Calculated properties

Q: What does SCAN+rVV10 give for Hf4SnBN4 (space group I4/m)?
A: The volume is 12.3 Å³ per atom.

Q: What does PET-OMat-S (machine-learned potential) give for cubic CaSiO3 perovskite (-3% uniaxial strain parallel to [001])?
A: The volume is 9.3 Å³ per atom.
When unstrained CaSiO3 (P-1) is measured, the volume is 13.36 Å³/atom (diffraction).

Task: estimate the PBEsol result for Mg2Hg5Se2Te5 (space group R3m).
Answer: volume 32.3 Å³ per atom

Q: What does r2SCAN give for SrHOI (space group P63mc)?
A: The volume is 22.8 Å³ per atom.